* WAl2 (P6422), at 4 GPa: DFT-r2SCAN lattice parameter a 4.792 Å, unit cell dimension c 6.714 Å, crystallographic density Dx 8.871 g/cm^3, average nearest-neighbor distance 2.628 Å, shortest center-to-vertex distance in the Al coordination polyhedron 2.628 Å, longest Al–neighbour distance in the first coordination sphere 2.791 Å; vs measured: WAl2 (P6422) at ambient pressure: a = 4.742, c = 6.606 Å (X-ray diffraction)
* SnPt4S3Se7 (P3m1), -2.25% biaxial strain in the (0001) plane: GFN1-xTB (tight binding) (remark: doubtful: the result may owe much to the strain of another method's geometry) calculated bandgap energy 0.28 eV
* Br1 La1 O2 Sn1 (#107): DFT-PBEsol calculated bandgap energy 2.21 eV
* Bi2 Mg1 O6 (#136), +1.5% uniaxial deformation along [110]: TM ΔE vs. the undeformed cell 1.817 meV/atom, tension-positive uniaxial stress 3.486 GPa
* Ag1 Mn1 P1 Sr1 (#129): PET-OMat-S (machine-learned potential) wavenumber of the lowest-lying optical phonon at the Brillouin zone centre (negative if imaginary) 31.29 cm⁻¹
* Pt2Cu4Al9 (P-3m1): DFT (LDA) calculated bandgap energy 0.00 eV
* Nb1 O10 Sb1 Ta2 (#8): DFT-PBEsol volume per atom 13.8 Å3/atom
* Pd5Ni4 (Immm): MEAM (force field) (remark: without LO-TO splitting) highest phonon wavenumber at q = 0 (without LO–TO splitting) 228 cm⁻¹
* Mn4 Ni4 Pd1 Pt1 (#83): DFT-HSE06 (remark: doubtful: it relaxed to a cell whose proportions differ from the given one's by over 8%) enthalpy of formation -0.40 eV atom⁻¹
* magnesium zirconium trioxide (MgZrO3) (#167): DFT-HSE06 enthalpy of formation -3.19 eV atom⁻¹
* Gd2 In1 Ni2 (#127): DFT-PBEsol volume per atom 19.5 Å3/atom
* SiP (R3m): rVV10 B0 43 GPa
* URhIn (P-62m), +1.5% biaxial strain in the (0001) plane: DFT-r2SCAN magnetization M 0.79 μB per atom
* Cu4 Hf1 Si4 Ti2 (#44): DFT-r2SCAN lattice parameter a 3.832 Å, unit-cell edge length b 6.281 Å, unit cell dimension c 12.70 Å, crystallographic density Dx 6.963 g/cm^3, average nearest-neighbor distance 2.416 Å, shortest center-to-vertex distance in the Cu coordination polyhedron 2.267 Å
* Ag1 Li3 Lu4 S8 (#164): DFT (LDA) hole effective mass (harmonic mean over directions) 0.346 m_e
* In3 Mg2 Y1 (#65): DFT-r2SCAN volume per atom 23.5 Å3/atom
* Cd1 O6 Sn1 Zn3 (#160): DFT-r2SCAN enthalpy of formation -1.51 eV atom⁻¹
* C4H5N3Se5 (#2): rVV10 wavenumber of the lowest-lying optical phonon at the Brillouin zone centre (negative if imaginary) 28.56 cm⁻¹
* Cs1 Mn1 Sb1 (#129): DFT-PBEsol calculated bandgap energy 0.60 eV
* C16H2Br2F10N4 (#2), P = 6 GPa: r²SCAN+D4 me* 3.05 m_e
* ordered Cu2CdGeSe0.5S0.5Te3 (#8), (001) in-plane biaxial strain of +3%: DFT-HSE06 calculated Eg (direct) 0.615 eV, ΔE vs. the undeformed cell 15.19 meV/atom, mean in-plane stress (negative in compression) 2.848 GPa
* Nb1 V2 W9 (#71): DFT-PBEsol volume per atom 15.4 Å3/atom
* Cu2 Ni1 (#63): DFT-PBEsol crystallographic density Dx 9.407 g/cm^3, average nearest-neighbor distance 2.471 Å, lattice parameter a 3.542 Å, unit-cell edge length b 10.47 Å, unit cell dimension c 3.537 Å, mean Cu-site bond distance (CN = 12) 2.493 Å
* Au1 Sc2 (#139): AM05 enthalpy of formation -0.48 eV atom⁻¹
* Cd3SnTe4 (Pm-3m), +2.25% shear strain between [110] and [001]: DFT-r2SCAN average nearest-neighbor distance 3.071 Å, shortest center-to-vertex distance in the Cd coordination polyhedron 3.071 Å, longest Cd–neighbour distance in the first coordination sphere 3.071 Å
* Ir1 Ni2 Pt1 Si5 (#44): SevenNet-l3i5 (machine-learned potential) volume per atom 14.6 Å3/atom
* Al2 Ba1 O6 Zr1 (#123): DFT-PBEsol volume per atom 10.4 Å3/atom
* WTiSn2Se8 (C2/m): PET-OMAD-S (machine-learned potential) (remark: without LO-TO splitting) highest phonon wavenumber at q = 0 (without LO–TO splitting) 263 cm⁻¹
* Li3 Mg1 (#221): DFT-PBEsol crystallographic density Dx 0.941 g/cm^3, average nearest-neighbor distance 3.042 Å, lattice parameter a 4.302 Å, mean Li-site bond distance (CN = 12) 3.042 Å
* Bi2 O4 Sr1 (#12): HSE06+D3(BJ) calculated Eg (direct) 3.808 eV
* Ga3 La5 (#193): DFT-PBEsol (remark: doubtful: it relaxed to a cell whose proportions differ from the given one's by over 8%) electronic DOS in a window of about ±0.4 eV centered on the Fermi energy 1.325 states/eV per atom
* Li1 Pt1 Ta1 Zn1 (#216): PET-OMat-S (machine-learned potential) polycrystalline shear modulus in the Voigt-Reuss-Hill approximation 67.72 GPa, Young's modulus E in the Hill approximation 177.9 GPa, elastic modulus C11 199.7 GPa, elastic modulus C12 138.8 GPa, elastic modulus C44 114.7 GPa, isotropic Poisson ratio (VRH) 0.314